Compound & Space group & Theory & Compression modulus [GPa] & expt. \\
\hline
body-centered cubic tungsten & - & LAK & 307 & bulk modulus = 323.2 GPa (298 K, isothermal) \\
triclinic NaSi$_{3}$BO$_{8}$ & P-1 & PBEsol, Reuss's bound, as under hydrostatic pressure & 63 & bulk modulus = 68.7 GPa (triclinic feldspar, B ordered in T1o, high-pressure powder X-ray diffraction) \\